MnNi7 (space group Fm-3m, cubic) by PBEsol -> net magnetic moment μ 0.9 μB/atom
Al4Fe3Tc2 (space group P-3m1, trigonal) by r²SCAN -> atomic volume 13 Å³/atom
Ba2As2O7 (barium pyroarsenate) (space group P-1, triclinic) by r²SCAN -> STH level depth 2.26 eV, hole self-trapping energy 1.004 eV
antiperovskite InNNi3 by PBEsol -> computed E_g 0.0 eV
GeLaNRu2 (space group Cmcm, orthorhombic) by r²SCAN -> shear modulus μ 70 GPa, Young's modulus 185 GPa
In36OsSe17Te18 (space group P3m1, trigonal) by r2SCAN+rVV10 -> largest local moment 0.50 μB, spontaneous magnetization 0.00 T, absolute spin polarisation at the Fermi level 6 %, energy by which FM order is favored over the best competing order 5 meV per magnetic atom
HgMo6Se8 (space group R-3) by r²SCAN (remark: the magnetic order is undecided) -> largest local moment 0.16 μB, spontaneous magnetization 0.06 T, energy by which FM order is favored over the best competing order 2 meV per magnetic atom
Heusler InMnPd2 by r²SCAN (remark: the magnetic order is undecided) -> largest local moment 4.22 μB, spontaneous magnetization 0.80 T, absolute spin polarisation at the Fermi level 18 %, energy by which FM order is favored over the best competing order 1 meV per magnetic atom; vs experiment: ordered moment = 4.3 μB (for Mn, by neutron diffraction)
Ba2SiS4 (barium thiosilicate) (space group P21/m, monoclinic), (101) slab by r2SCAN+rVV10 -> specific surface energy 0.5 J m⁻²
AgGeSiP3 (space group Cm) by HSE06 -> net magnetic moment μ 0.0 μB/atom
BaBrCl (barium bromide chloride) (space group P4/nmm, tetragonal) by r2SCAN+rVV10 -> formation energy -2.8 eV/atom
Ru3Ta(111) (space group Pm-3m, cubic) by RPBE -> RPBE adsorption energy of CO -1.794 eV
F48In8P7W (space group P-1, triclinic) by r²SCAN -> bulk elastic modulus 14 GPa
quartz-type boron phosphate by r2SCAN+rVV10 -> atomic volume 9 Å³/atom; vs experiment: volume = 9.48 Å³/atom (diffraction)
O5STe(101) (space group P-1, triclinic) by r²SCAN -> specific surface energy 0.2 J m⁻²
As3Be2Ge2P (space group C2, monoclinic) by an optimally tuned hybrid (PBE-based) -> short-range HFX fraction α_SR (tuned) 25.3 %, mean-square spread of the Wannier orbital chosen for optimal tuning 3.08 Å²
MgO5Te2 (space group Pbcn, orthorhombic) by HSEsol -> net magnetic moment μ 0.0 μB/atom
AlW2(105) (space group I4/mmm, tetragonal) by r²SCAN -> work function 4.4 eV
GaRh2Sr2(100) (space group C2/c, monoclinic) by r2SCAN+rVV10 -> specific surface energy 1.1 J m⁻²
Ni2TiO4 (nickel orthotitanate) (space group Fd-3m, cubic) by r2SCAN+U -> bulk elastic modulus 196 GPa
Ta3MoCo2 (space group Fmm2) by r²SCAN -> formation energy -0.1 eV/atom
Al6NbZr (space group P4/mmm, tetragonal) by r²SCAN -> net magnetic moment μ 0.0 μB/atom
CuNb4Se6Te2 (space group C2/m, monoclinic) by r2SCAN+rVV10 (remark: the magnetic order is undecided) -> largest local moment 0.21 μB, spontaneous magnetization 0.00 T, absolute spin polarisation at the Fermi level 0.00 %, energy by which FM order is favored over the best competing order -4 meV per magnetic atom
CaGeZn(11-28) (space group P63/mmc, hexagonal) by r²SCAN -> specific surface energy 0.9 J m⁻²
Al2Se2S (space group Cc) by r²SCAN -> formation energy -1.1 eV/atom
V4GaSnC2 (space group P-6m2) by r²SCAN (remark: the magnetic order is undecided) -> net magnetic moment μ 0.0 μB/atom
B32 LiZn(110) by PBEsol -> work function 3.8 eV
HgTe (space group F-43m) by r2SCANh -> atomic volume 35 Å³/atom; vs experiment: volume = 33.70 Å³/atom (diffraction)
rock-salt protactinium monocarbide(100) by r²SCAN -> specific surface energy 1.4 J m⁻²
Ni2Sc2Si (space group Immm, orthorhombic) by PBEsol -> atomic volume 15 Å³/atom
Al2SiTe (space group I-42d, tetragonal) by HSE06 -> computed lowest direct bandgap 1.57 eV
Ac4IIr2 (space group R-3m, rhombohedral) by r2SCAN+D4 -> bulk elastic modulus 35 GPa